{"compound": "VCrPt6", "space_group": "#123", "system": "biaxially strained by +1.5% in the (001) plane", "method": "r²SCAN", "cell volume per atom [Å³/atom]": 15}
{"compound": "C7H6As2", "space_group": "P21", "system": "on the lattice of C7H6P2", "method": "DSH", "calculated VBM–CBM gap [eV]": 3.5}
{"compound": "MnAu6Ag2", "space_group": "C2/m", "system": "-2.4% biaxial strain in the (100) plane", "method": "r²SCAN", "cell volume per atom [Å³/atom]": 17}
{"compound": "SrMg2Pt", "space_group": "Cmcm", "method": "HSE06", "calculated VBM–CBM gap [eV]": 0.0}
{"compound": "ordered CdSiP0.5As1.5", "space_group": "#1", "system": "P1 atomic arrangement with 58% mixed pairs", "method": "GAM", "remark": "doubtful: it includes the strain energy of another functional's geometry", "formation energy from the elements [eV/atom]": 0.1}
{"compound": "Cs2SnCl5Br", "space_group": "I4mm", "method": "GGA-PBEsol", "B0 [GPa]": 11}
{"compound": "ordered Cd0.4Zn0.6S0.2Te0.8", "space_group": "#160", "system": "sheared by +4.5% between the [1-100] and [11-20] axes", "method": "HSE06", "average nearest-neighbor distance ⟨dNN⟩ [Å]": 2.592, "smallest first-neighbour distance of tellurium [Å]": 2.634, "longest Te–neighbour distance in the first coordination sphere [Å]": 2.810}
{"compound": "CaReSb2", "space_group": "#129", "method": "PBEsol+SOC", "calculated VBM–CBM gap [eV]": 0.0}
{"compound": "rhombohedral sulphur", "space_group": "#148", "system": "biaxially strained by -1.5% in the (11-20) plane", "method": "HSE06+D3", "calculated minimum vertical band gap [eV]": 3.450, "median energy of optical transitions [eV]": 8.514}
{"compound": "In2S3", "space_group": "R-3c", "system": "-0.75% uniaxial strain along [0001]", "method": "r²SCAN", "cell volume per atom [Å³/atom]": 22, "lab value": "unstrained In2S3 (R-3c): volume 21.83 Å³/atom (diffraction)"}
{"compound": "RuCo4NiAl2", "space_group": "R-3m", "method": "PET-OMat-S (machine-learned potential)", "cell volume per atom [Å³/atom]": 12}
{"compound": "Au3NbSeTe3", "space_group": "#160", "method": "DD-RSH-CAM", "calculated minimum vertical band gap [eV]": 1.877}
{"compound": "NaIn2LaP2", "space_group": "P-3m1", "method": "LDA", "remark": "doubtful: it includes the strain energy of another functional's geometry", "formation energy from the elements [eV/atom]": -0.4}
{"compound": "PbAu2GeO4", "space_group": "#23", "method": "GGA-PBEsol", "calculated minimum vertical band gap [eV]": 1.220}
{"compound": "Ba3MgTa2O9", "space_group": "P-3m1", "system": "at 3 GPa", "method": "HISS", "remark": "doubtful", "hole eff. mass (directional harmonic avg.) [m_e]": 1.206}
{"compound": "palmierite-type barium orthovanadate", "system": "biaxially strained by +1% in the (0001) plane", "method": "evGW@r2SCAN", "calculated minimum vertical band gap [eV]": 7.391, "lab value": "unstrained Ba3V2O8 (R-3m): optical gap 3.57 eV (powder, diffuse reflectance edge)"}
{"compound": "La2Ni3ZnSb4", "space_group": "#115", "system": "uniaxial strain ∥ [110]: +1%", "method": "GGA-PBEsol", "E_strain [meV atom⁻¹]": 0.261, "uniaxial normal stress (compression negative) [GPa]": 0.737}
{"compound": "ordered Zn0.5Mg0.5Se", "space_group": "#8", "system": "chemically ordered, Pm", "method": "GW (G₀W₀@r2SCAN)", "calculated VBM–CBM gap [eV]": 3.1}
{"compound": "BaAl2ZrO6", "space_group": "#123", "system": "pressure: 5 GPa", "method": "LAK", "calculated VBM–CBM gap [eV]": 2.2}
{"compound": "RbYbSe2", "space_group": "#194", "method": "GGA-PBEsol", "elastic constant C33 [GPa]": 75.00, "elastic constant C44 [GPa]": 25.11, "Voigt-Reuss-Hill Poisson ratio ν_VRH": 0.244, "polycrystalline longitudinal sound velocity [km s⁻¹]": 3.509, "transverse acoustic velocity vT in polycrystalline form [km s⁻¹]": 2.041, "Debye characteristic temperature from elastic data [K]": 220.5}
{"compound": "Ti2Rh3", "space_group": "#71", "method": "GGA-PBEsol", "density of states within about 0.2 eV of the Fermi energy [states/eV per atom]": 0.718}
{"compound": "MnCl3 (manganese trichloride)", "space_group": "#148", "method": "rev-vdW-DF2", "cell volume per atom [Å³/atom]": 22}
{"compound": "AgCuIn", "space_group": "#187", "method": "PET-OMat-S (machine-learned potential)", "formation energy from the elements [eV/atom]": 0.1}
{"compound": "Zr5PbSe8", "space_group": "#12", "method": "r2SCAN+rVV10", "average Zr-site bond length (6 nearest neighbors) [Å]": 2.755}